First-principles data

Bi2MnScO6 (C2/c) by r2SCAN → enthalpy of formation -2.10 eV per atom
RaCa3Ti4O12 (P4/mmm) by r2SCANh (remark: without LO-TO splitting) → ω_max(Γ) 873 1/cm
Bi4Te3Se3 (R3m), (11-20) surface by r2SCAN+rVV10 → surface energy γ 0.56 J m-2
Mg14AgIn (P3m1) by r2SCAN → enthalpy of formation -0.05 eV per atom
CdAlAsS (R3m), (11-20) surface by r2SCAN → ionization potential 5.80 eV
Ba2Hg (I4/mmm) by vdW-DF3-opt2 → enthalpy of formation -0.43 eV per atom
Ag2BeSiTe4 (I-4) by Boltzmann equation in the hybrid HSE06 → coherence fraction κC/κL at 300 K (HSE06, BTE) 4.86 %, max/min LTC anisotropy at 300 K (DFT-HSE06 + BTE) 1.16, phonon thermal conductivity κph in the direction where it is lowest, from the Boltzmann equation with HSE06 at 300 K 1.68 W/m-K, average phonon linewidth-to-frequency ratio at 300 K from the Boltzmann transport equation with HSE06 2.57 %, HSE06 lattice thermal conductivity κ_lat at 300 K, averaged over x, y and z 1.9 W/m-K
Rb3CuO2 (P4_12_12) by r2SCAN+U → enthalpy of formation -1.18 eV per atom
Sc2Ni2In (P4/mbm), (1 0 0) surface, non-spin-polarized by r2SCAN+rVV10 → E_vac − EF 3.45 eV
Sn4GeTe4Se (R3m) by HSE06+D3 → calculated direct gap Eg^dir 0.34 eV, ρ 6.54 g/cm3, energy above the convex hull of competing phases 22 meV atom⁻¹
NaCl-type scandium monosulfide by linear response in PBEsol → electron-phonon coupling constant λ 0.72 [measured: electron–phonon coupling constant = 0.61 (rocksalt, ceramic, by McMillan's formula, specific heat with McMillan formula)]
Y6IrSe5 (C2/m) by r2SCAN → volume 24.7 A^3/atom
Ti2Al4C5 (R-3m) by r2SCAN → ρ 3.65 g/cm3, energy above the convex hull of competing phases 73 meV atom⁻¹, E_coh 6.05 eV per atom, DOS at the Fermi level 0.18 per eV per atom
1T-silicon disulfide by r2SCAN → volume 19.4 A^3/atom [measured: SiS2 (I-42d): volume = 21.34 Å³/atom (diffraction)]
TiMn2Ga5 (I4/mmm) by r2SCAN → maximum local moment m_max 3.19 Bohr magnetons, μ0M 0.59 T, absolute spin polarisation at the Fermi level 24 %, energy of the lowest non-ferromagnetic order relative to the ferromagnetic state 14 meV per magnetic atom
SnGeSi2 (I-42d) by r2SCAN → enthalpy of formation 0.10 eV per atom
Pt5B2 (C2/c) by r2SCAN → calculated electronic band gap 0.00 eV
orthorhombic perovskite bismuth indate (Pna2_1) by r2SCANh (remark: without LO-TO splitting) → ω_max(Γ) 612 1/cm
Lu6UO12 (R-3) by HSE06 → net spin moment 0.00 μB per atom
PdAuSe4 (P2/m) by r2SCAN, with independent particles → extinction coefficient k of the film at 193 nm 1.63, refractive index n of the film at 193 nm 1.53
BaMg4Pb2 (P42/mnm), no spin by r2SCAN → enthalpy of formation -0.34 eV per atom
CuHg2AlTe4 (Pmn2_1) by Boltzmann equation in r2SCAN → relative coherence contribution to the lattice thermal conductivity at 300 K (BTE, r2SCAN) 7.21 %, κL,max/κL,min at 300 K (r2SCAN, BTE) 1.56, smallest principal value of the lattice thermal conductivity tensor at 300 K from the Boltzmann transport equation with r²SCAN 0.90 W/m-K, average phonon broadening relative to mode frequency at 300 K from the BTE with the r2SCAN functional 4.26 %, r²SCAN-calculated mean κph at 300 K 1.12 W/m-K
MgPd2Si (Cmcm) by r2SCAN, for the best-conducting or the mean polarisation (remark: above a zero of ε1 at 5.04 eV that is too damped to count) → lowest plasmon resonance energy (max-conductivity or avg. polarization) 17.13 eV
ZrNbO4 (C2/m) by r2SCANh → calculated direct gap Eg^dir 1.26 eV, calculated SOC-corrected band gap 1.01 eV, ρ 4.94 g/cm3, energy above the convex hull of competing phases 111 meV atom⁻¹
Y2CuGe3 (P6/mmm) by r2SCAN+rVV10 → ρ 6.45 g/cm3, energy above the convex hull of competing phases 33 meV atom⁻¹, E_coh 4.91 eV per atom, DOS at the Fermi level 0.35 per eV per atom
WC-type ZrSe (P-6m2), gap: HSE06, wavelength: 365, period: 100, width: 30, height: 150 by Meep, on PBEsol → wire grid polarizer contrast ratio at 365 nm 25.0 dB, wire-grid polarizer transmittance at 365 nm 66 %
Mg5Rh2 (P63/mmc) by PBEsol → enthalpy of formation -0.33 eV per atom
Li4YAs2 (R-3m), (10-17) surface by PBEsol → E_vac − EF 3.47 eV
GaAlBi2 (R3m) by HSE06+D3 → volume 30.5 A^3/atom
CaZnAl3 (I4mm) by r2SCAN → enthalpy of formation -0.31 eV per atom
Mn2ScO6 (P-31m) by r2SCAN → volume 10.2 A^3/atom
manganese orthosilicate olivine by r2SCAN → maximum local moment m_max 4.21 Bohr magnetons, μ0M 0.00 T, energy of the lowest non-ferromagnetic order relative to the ferromagnetic state -38 meV per magnetic atom [measured: ordered moment = 5 μB (orthorhombic, for Mn, 4.2 K)]